First-principles data

Within r2SCAN+rVV10, Sr3AlHO4 (space group No. 140) is found to have a V/N of 13.9 Å³/atom.

TbTiSi (space group No. 129) was studied in r²SCAN, where its V/N equals 20.8 Å³/atom. In the lab, TbTiSi (P4/nmm) shows a volume of 20.44 Å³/atom (diffraction).